cubic CoGa2Ir (Fm-3m) | r2SCAN | average volume per atom 13.0 A^3/atom
La2Ru2Al3 (I213) | r2SCAN | density 6.12 g/cc | E_hull (compound itself excluded from the hull) 383 meV/atom | cohesive energy per atom 4.68 eV atom⁻¹ | density of states at the Fermi energy 0.77 per eV per atom
rhombohedral La2NSe (R-3m) | r2SCAN | density 6.67 g/cc | E_hull (compound itself excluded from the hull) 7 meV/atom | cohesive energy per atom 5.68 eV atom⁻¹ | density of states at the Fermi energy 0.45 per eV per atom
orthorhombic GeRh2 (Pnma), (013) slab | r2SCAN | workfunction 4.80 eV
GaAs:Ge (N_Ge = 10^17.08 cm⁻³, T_growth = 800 °C, anion share = 0) | HSE (33% exact exchange) defect energies in mass action | log10 of the hole concentration in cm⁻³ 17.01 | log10 of the compensating charge concentration in cm⁻³ 12.1 | log₁₀ of the solute saturation concentration in cm⁻³ 19.70 | supersaturation Δμ -1.01 eV
Pt/GaP(110) interface with an interlayer of 2 atomic layers of AlP | LDA | n-type SBH 1.69 eV | midgap state density (log10) 13.67 per eV and cm² | interfacial separation energy 2.21 J m-2
rhombohedral Ba2GePd3 (R-3m) | r2SCAN | magnetic moment per atom 0.00 Bohr magnetons per atom
orthorhombic DyGe2Ir (Immm) | r2SCAN | average volume per atom 18.9 A^3/atom
rhombohedral Hf7N8 (R-3m) | r2SCAN | density 12.71 g/cc | cohesive energy per atom 7.34 eV atom⁻¹ | density of states at the Fermi energy 0.082 per eV per atom
crystal of GaP with zinc doping of 10^17.2 per cm³, thermally annealed at 500 °C following 500 °C growth at anion share 0.6 under hydrogen at 10^−2 bar | r2SCAN (remark: an upper limit) | log10 of the compensating charge concentration in cm⁻³ 12
rhombohedral CLu2 (R-3m), (10-17) slab | PBE | specific surface energy 1.11 J m-2
tetragonal B2BaRh2 (I4/mmm), (001) slab | r2SCAN | workfunction 2.09 eV
monoclinic HfSe4Ti (P2/m) | optB86b-vdW | density 6.47 g/cc | E_hull (compound itself excluded from the hull) 15 meV/atom | density of states at the Fermi energy 0.17 per eV per atom
trigonal AsInO6Si (P312) | r2SCAN | density 5.81 g/cc | E_hull (compound itself excluded from the hull) 18 meV/atom | cohesive energy per atom 5.05 eV atom⁻¹
Cu2O, doped with 10^15 cm⁻³ N, grown at 950 °C with anion share 0.5 | r2SCAN (remark: in holes, at the solubility limit) | log10 of the maximum achievable doping in cm⁻³ 20.35
2H-CuScO2 (P63/mmc), (10-10) surface | HSE06, with the vacuum from r2SCAN | HSE06 ionization potential of the most stable surface 5.76 eV | electron affinity (EA) from the HSE06 hybrid functional 2.06 eV
Ir on BO2-terminated BaZrO3 under −2% strain with Ti in the oxide surface region | PBEsol | oxide-equivalent thickness of the dead layer 0.455 Å of SiO₂ | interfacial separation energy 3.43 J m-2
tetragonal Ni2Si2Ti (I4/mmm) | r2SCAN | average volume per atom 12.7 A^3/atom
crystal of SnS with sodium doping of 10^18.7 per cm³, thermally annealed at 250 °C following 370 °C growth at anion share 1 under hydrogen at 10^0 bar | HSE (33% exact exchange) defect energies in mass action (remark: hydrogen from H2 or its compound with the anion, whichever gives it the lower chemical potential) | log10 of the hole concentration in cm⁻³ 18.78 | log10 of the compensating charge concentration in cm⁻³ 12.6 | log₁₀ of the solute saturation concentration in cm⁻³ 19.33 | supersaturation Δμ -0.157 eV
Al2CO (Pmc21) | HSE06+D3 | computed smallest direct band-gap energy Eg,dir 3.79 eV | density 3.16 g/cc | E_hull (compound itself excluded from the hull) 101 meV/atom [lab value: Al2CO (wurtzite, P63mc): density 3.09 g/cm³ (X-ray density)]
scheelite-type GeO4Zr, neutral missing O atom (V_O), O-rich | r2SCAN | ΔEf 4.40 eV
tetragonal GeVZr (I4/mmm), (001) slab | r2SCAN+rVV10 | specific surface energy 2.02 J m-2
W2B (I4/mcm), (001) surface | learned potential, on a structure that it relaxed and DFT didn't | H adsorption energy from a machine-learned potential (structure relaxed with the same potential) -0.89 eV | adsorption energy E_ads of CH3 (structure optimized and energy computed with a machine-learning interatomic potential) -0.23 eV | ΔE_H* − ΔE_CH3* (ML potential, structure optimized with the same potential) -0.66 eV
Zr2WB6 (P6/mmm) | r2SCAN | computed band gap 0.00 eV
LiClO2 (P42/ncm) | r2SCAN | r2SCAN high-frequency relative permittivity 2.58
NiV2S4 (C2/m) | r2SCAN | average volume per atom 16.1 A^3/atom
rhombohedral KLuS2 (R-3m) | HSE06 | computed band gap 3.28 eV [lab value: optical gap 4.03 eV (at room temperature, by photoluminescence excitation, on Eu-doped single-crystalline platelets)]
zinc zeolitic imidazolate framework with chlorine in the 2-position and fluorine in the 4,5-positions | The DFT code (rVV10) | static permittivity 2.15 | density 1.38 g/cc | largest cavity diameter 10.2 Å
Pt/Ir/Pd(111) surface strained by −1.3% | RPBE with the computational hydrogen electrode | overpotential for ORR 0.579 V | overpotential for H₂ evolution 0.12 V
ATS-structured BPO4 with germanium substitution and a compensating proton | PBE-D4 | −ΔE_ads(NH3) 142 kJ/mol | −ΔE_ads(H2O) 72.2 kJ/mol | −ΔE_ads(PH3) 63.5 kJ/mol | pore limiting diameter 5.1 Å
NbVC2 (R-3m) | r2SCAN | average volume per atom 10.1 A^3/atom
Heusler Au2ZrIn (Fm-3m), (331) surface | r2SCAN | specific surface energy 1.08 J m-2